Simulation summary

Formula, Symmetry, Case, observed, Functional, Largest local magnetic moment (spin contribution) [Bohr magnetons]
ordered W0.5Mo0.5VO5, -, "atomically thin sheet, in-plane ε_xx = ε_yy = +0.5%", -, rev-vdW-DF2, 0.902
lithium manganese(III) oxide, P2/c, P = 6 GPa, "LiMnO2 (Pmmn) at ambient pressure: ordered moment = 3.69 μB (for Mn, 11 K, neutron powder diffraction)", PBE0, 3.678